KYS2 (R-3m): theory against experiment

### Volume
| source | value | notes |
|---|---|---|
| expt. | 25.54 Å³/atom | 293 K, diffraction |
| PBEsol | 25.05 Å³/atom | calculated |
| r2SCANh | 25.84 Å³/atom | calculated |
| CHGNet 0.3.0 (machine-learned potential) | 26.39 Å³/atom | calculated |
| LDA | 24.07 Å³/atom | calculated |
| r²SCAN | 25.88 Å³/atom | calculated |
| PBE | 26.18 Å³/atom | calculated |
| WC | 25.16 Å³/atom | calculated |
| PET-MAD-S 1.6+D3(BJ) (machine-learned potential) | 25.42 Å³/atom | calculated |
| rSCAN | 25.69 Å³/atom | calculated |
| HSE06 | 25.89 Å³/atom | calculated |
| PW91 | 26.12 Å³/atom | calculated |
| SevenNet-0 (machine-learned potential) | 26.36 Å³/atom | calculated |
| AM05 | 25.5 Å³/atom | calculated |
| r2SCAN+rVV10 | 25.49 Å³/atom | calculated |

### Lattice constant c
| source | value | notes |
|---|---|---|
| expt. | 21.884 Å | 293 K, diffraction |
| expt. | 21.85 Å | α-NaFeO2 type |
| PBEsol | 21.76 Å | calculated |
| PBE | 22.08 Å | calculated |
| r²SCAN | 21.95 Å | calculated |

### Lattice constant a
| source | value | notes |
|---|---|---|
| expt. | 4.022 Å | X-ray diffraction |
| expt. | 4.022 Å | NaFeO2 type |
| expt. | 4.022 Å | 293 K, diffraction |
| r²SCAN | 4.043 Å | calculated |
| PBE | 4.051 Å | calculated |
| PBEsol | 3.995 Å | calculated |